Formula & Symmetry & Case & Method & Remark & Result & lab value \\
\hline
YFeCd5 & P4/mmm & biaxial ε∥ = -1.6%, (110) plane & HSE06 & not the ground state & computed Eg 0.00 eV & - \\
W & Pm-3n & - & SevenNet-l3i5 (machine-learned potential) & - & volume per atom 16.5 Å³ per atom & volume 16.42 Å³/atom (diffraction) \\
Ta3Os & Pm-3n & +1.5% uniaxial strain along [110], other dimensions held & r2SCAN & - & electronic density of states near the Fermi level (within about 0.2 eV) 0.570 states/eV per atom; total energy per atom referenced to zero strain 4.714 meV per atom; stress along the uniaxial loading direction (positive for tension) 5.861 GPa & - \\
NbAu3 & Pmmn & - & r2SCAN & - & formation enthalpy -0.08 eV atom⁻¹ & - \\
Rb3RhO4 & I4/mmm & - & optB88-vdW & - & magnetization M 0.25 μB/atom & - \\
TiMo3 & Fm-3m & biaxial ε∥ = +1%, (111) plane & vdW-DF & - & computed Eg 0.00 eV & - \\
ZrMnNi6 & P4/mmm & - & MACE-MPA-0 (machine-learned potential) & - & elastic stiffness coefficient c44 115.8 GPa; Poisson's ratio (Voigt–Reuss–Hill average) 0.296; longitudinal wave velocity of the polycrystalline aggregate 6.064 km/s; polycrystalline shear wave velocity 3.262 km/s; Debye temperature from elastic constants 468.1 K & - \\
rutile RuO2 & - & biaxial ε∥ = +0.5%, (110) plane & AM05 & - & electronic density of states near the Fermi level (within about 0.2 eV) 0.608 states/eV per atom; total energy per atom referenced to zero strain 0.976 meV per atom; mean in-plane stress σ∥ (positive = tensile) 3.443 GPa & - \\
CuCd2GaS4 & I-42m & - & r2SCAN & - & directionally averaged hole effective mass (harmonic mean) 0.675 m₀ & - \\
NiAu2Cu5 & Pmmm & - & PET-OMat-S (machine-learned potential) & - & formation enthalpy 0.02 eV atom⁻¹ & - \\
V6CrRu & P4/mmm & - & MS-PBEl & - & computed Eg 0.00 eV & - \\
Pt5Ni3 & R-3m & - & EAM (force field) & without LO-TO splitting & highest Γ-point phonon frequency 228 cm-1 & - \\
MnFeCo3Ni2Pd & C2/c & - & PBEsol & - & magnetization M 1.48 μB/atom & - \\
Sc4S3 & Cmmm & (001)-plane biaxial strain: -4.5%, cell clamped out of plane & PET-OMat-S (machine-learned potential) & - & total energy per atom referenced to zero strain 54.40 meV per atom; mean in-plane stress σ∥ (positive = tensile) -11.33 GPa & - \\
ZrScC4 & P6/mmm & - & HSE06 & - & volume per atom 8.6 Å³ per atom & - \\
SrFeSb2O6 & R3 & using the CaFeSb2O6 cell parameters & MACE-MPA-0 (machine-learned potential) & - & elastic stiffness coefficient c44 43.49 GPa; Poisson's ratio (Voigt–Reuss–Hill average) 0.344; longitudinal wave velocity of the polycrystalline aggregate 4.706 km/s; polycrystalline shear wave velocity 2.294 km/s; Debye temperature from elastic constants 320.8 K & - \\
TiSe3 & Cmcm & biaxial ε∥ = +2.4%, (010) plane & r2SCAN+D3(BJ) & - & d_max from Se to its first coordination shell 3.119 angstrom; relative change in the (010) interplanar spacing -1.025 % & - \\
Ba3Sb2Si2 & Immm & - & PBEsol & - & electronic density of states near the Fermi level (within about 0.2 eV) 0.668 states/eV per atom & - \\
Sr2HfMoO6 & Fm-3m & - & SevenNet-0 (machine-learned potential) & - & volume per atom 13.9 Å³ per atom & - \\
Rb3NbO8 & I-42m & - & HSE06 & - & computed Eg^dir 4.795 eV; arithmetic mean of the Voigt and Reuss shear moduli 13.22 GPa; Young's modulus (Voigt–Reuss–Hill average) 34.42 GPa; elastic stiffness coefficient c11 68.49 GPa; elastic stiffness coefficient c12 20.30 GPa; elastic stiffness coefficient c13 15.39 GPa & - \\
Sc5Hf3C8 & R-3m & on the lattice of Sc5Hf3N8 & r2SCAN & - & electronic density of states near the Fermi level (within about 0.4 eV) 0.471 states/eV per atom & - \\
Li2MnTeO6 & R3 & magnetic ordering: UUD & PBEsol & - & average nearest-neighbor distance 1.906 angstrom & - \\
HoNi3B2 & P6/mmm & - & HSE06 & not the ground state & electron spin polarization in an energy window around EF 41.18 %; largest single-site spin moment (m_max) 4.024 μ_B & - \\
Sr2CuGaO3S & P4/nmm & [001]–[110] shear strain: +5.4% & PBEsol & - & me* 0.26 m₀ & - \\